Computed values

r2SCAN gives Hg3ZnS3Se [Pm] a unit cell dimension a of 6.784 Å, a length of lattice vector b of 4.142 Å, a c of 7.177 Å, a mass density of 6.937 g/cm3, an average nearest-neighbor distance ⟨dNN⟩ of 2.466 Å and a mean bond length at the Zn site for 4-fold coordination of 2.412 Å.

PBEsol predicts that NiIn2O4 spinel has a theoretical band gap Eg of 0.0 eV.

r2SCAN gives Pt5Au3Ag2 [P1] (remark: doubtful) an electronic density of states near the Fermi level (within about 0.4 eV) of 0.654 states/eV per atom.

PBE+D3(BJ) gives a neutral I vacancy (next to 3 Cd) in PbCdI4 [R-3m] (24-atom cell) (remark: doubtful) a total magnetization of the cell of 0.481 μB and a highest spin magnetic moment among all atomic sites of 0.040 μB.

PBEsol+D3 gives Al4In2As5P [#8] (remark: doubtful: it includes the strain energy of another functional's geometry) an enthalpy of mixing ΔH_mix from the Cm end members In6As5P and Al6As5P of 0.258 meV per atom.

PBEsol gives the (110) surface of Ca3CdO4 [P4/mmm] (7.1 Å film) a theoretical minimum direct energy gap of 2.203 eV.

PBEsol predicts that the (110) surface of NdB6 [Pm-3m] (5.8 Å film) has an E_vac − EF of 5.0 eV. As measured, it has a work function of 3.16 eV (single crystal, (110) face, 295 K, photoemission).

PBEsol gives a sheet of AlIn5TeSe3S2 a theoretical band gap Eg of 1.4 eV.

MACE-MPA-0 (machine-learned potential) predicts that Cl_i^{0} in ordered CsCl0.5I0.5 [#166] (vs. pure elements, 28 atoms/cell) has a defect formation enthalpy ΔHf of -1.2 eV.

PBE gives an In3PAsSb(11-20) slab [#156] (4.4 Å thick film) an ionization potential (IP) of 5.1 eV.

SCAN gives a ScInO3(0001) slab [#148] (19.1 Å thick film) (remark: doubtful: it includes the strain energy of another functional's geometry) a surface energy of 1.4 J/m2.

LDA (VWN) predicts that HfTa3Si4 [#25] has an electronic density of states near the Fermi level (within about 0.4 eV) of 0.490 states/eV per atom.

HSE06 predicts that a nanosheet of Hf3SnS6Se2 has a CBM depth below vacuum of 5.9 eV.

optB88-vdW predicts that a nanosheet of SnSb2Te4 [#166] (layer number N = 1) has a cleavage energy Ecl of 0.4 J/m2.

PBE+D3(BJ) gives Ga4TeSeS2 [#156] a mass density of 4.696 g/cm3, an average nearest-neighbor distance ⟨dNN⟩ of 2.448 Å, a unit cell dimension a of 3.776 Å, a c of 15.74 Å, a mean bond length at the Se site for 3-fold coordination of 2.483 Å and a mean bond length at the Te site for 3-fold coordination of 2.603 Å.

AM05 gives Va_Si^{0} in alpha-cristobalite silica [#92] (24-atom supercell) a total magnetization of the cell of 4 μB and a highest spin magnetic moment among all atomic sites of 0.910 μB.

WC predicts that a calcium hydride(110) slab [#225] (22.8 Å thick film) (remark: doubtful: it includes the strain energy of another functional's geometry) has a surface energy of 0.6 J/m2.

LDA gives LaCu2Sn2 [#129] (remark: doubtful: it includes the strain energy of another functional's geometry) a ΔEf of -0.4 eV/atom.

WC gives the (100) surface of Nb2AsP [Imm2] (10.2 Å film) (remark: doubtful: it includes the strain energy of another functional's geometry) a surface energy of 2.6 J/m2.

PBEsol predicts that Cs2AgBi [#63] has a V/N of 42 A^3/atom.

optB88-vdW predicts that a TiTaC2(110) slab [#123] (8.8 Å thick film) has an E_vac − EF of 4.2 eV.

PBE+D3(BJ) predicts that the (010) surface of In4AlAs2Sb3 [Cm] (8.9 Å film) (remark: doubtful: it includes the strain energy of another functional's geometry) has a surface energy of 0.6 J/m2.

PBEsol+U gives Cu_Mg in perovskite potassium magnesium fluoride (1 in every 8 substituted) a total magnetization of the cell of 0.999 μB and a highest spin magnetic moment among all atomic sites of 0.753 μB.

SCAN predicts that a PtPdGeSi(100) slab [#31] (5.4 Å thick film) has an electronic density of states near the Fermi level (within about 0.2 eV) of 0.460 states/eV per atom.